DFT results

Compound  Symmetry  Case  experiment  Functional  Result
molybdenum antimonide Mo$_{3}$Sb  P4/nmm, #129  (001)-oriented surface  -  r²SCAN  surface energy 0.12 J/m²
HgZnTi5N4  P3m1  -  -  r²SCAN  net magnetic moment 0.00 μB per atom
lithium zinc titanium oxide LiZn$_{5}$Ti$_{12}$O$_{30}$  Cm, #8  -  -  r²SCAN  bulk modulus 159 GPa
WRePt2  Pmm2  (010) surface  -  r²SCAN  surface energy 2.54 J/m²
K-Ta-Nb-Bi compound KTa$_{9}$Nb$_{4}$Bi$_{2}$  P4/nmm, #129  -  -  r²SCAN  density 11.08 g/cm³; energy above competing phases 45 meV/atom; cohesive energy 6.46 eV/atom; states at Fermi level 1.04 per eV per atom
(SF$_{6}$)(F$_{2}$)  R-3, #148  -  -  r2SCAN+rVV10  volume 13.6 Å³ per atom
thorium aluminum carbide ThAl$_{4}$C$_{4}$  P-3m1, #164  -  -  HSE  calculated least direct gap 0.99 eV; calculated band gap with spin-orbit coupling 0.35 eV
BiW$_{2}$S$_{4}$Cl$_{3}$  P312, #149  (2-1-12)-oriented surface  -  r²SCAN  surface energy 0.76 J/m²
scandium oxide Sc$_{3}$O  P-3m1, #164  -  -  SCAN  formation energy -1.57 eV per atom
zirconium lead carbide Zr$_{3}$Pb$_{2}$C$_{2}$  R-3m, #166  -  -  r²SCAN  formation energy -0.69 eV per atom
Cu$_{17}$In$_{9}$Ga$_{9}$RhO$_{36}$  P3m1, #156  -  -  r2SCANh  net magnetic moment 0.00 μB per atom
copper molybdenum oxide Cu$_{2}$Mo$_{4}$O$_{13}$  P-1, #2  -  -  HSE  calculated least direct gap 2.01 eV
B2 NiAl  Pm-3m  -  -  r²SCAN  net magnetic moment 0.00 μB per atom
barium rhenium fluoride BaReF$_{6}$  R-3m, #166  -  -  r²SCAN  formation energy -3.12 eV per atom
iron cobalt phosphide Fe$_{4}$CoP$_{4}$  Cm, #8  -  -  r²SCAN  shear modulus 75 GPa; Young's modulus 188 GPa
lanthanum germanide La$_{5}$Ge$_{3}$  P6$_{3}$/mcm, #193  -  -  r²SCAN  largest atomic moment 0.14 μB; size of the spin polarisation at Fermi level 26 %
La4Mg3W3O18  C2  -  -  HSE  calculated band gap 4.34 eV
tantalum molybdenum carbide Ta$_{5}$Mo$_{2}$C$_{8}$  I4/mmm, #139  -  -  r²SCAN  shear modulus 205 GPa; Young's modulus 500 GPa
ZnAlAsTe  Pmn2$_{1}$, #31  -  -  HSE  calculated band gap 2.07 eV
sodium nickel oxide Na$_{4}$Ni$_{7}$O$_{16}$  P-1, #2  -  -  GGA-PBEsol  density 4.26 g/cm³; energy above competing phases 1 meV/atom
Sn(NO$_{3}$)$_{4}$  P2$_{1}$/c, #14  -  -  HSE  calculated least direct gap 5.88 eV; calculated band gap with spin-orbit coupling 5.88 eV
WO$_{2}$Cl$_{2}$  Cc, #9  -  band gap 2.8 eV (UV-vis diffuse reflectance)  HSE  calculated band gap 3.25 eV
CaSiO$_{3}$  Cmcm, #63  -  CaSiO3 (pseudowollastonite (triclinic), P-1): density 2.899 g/cm³ (298 K)  r²SCAN  density 2.92 g/cm³; energy above competing phases 20 meV/atom; cohesive energy 6.29 eV/atom
BiAu3O6  R3m  -  -  r²SCAN  bulk modulus 35 GPa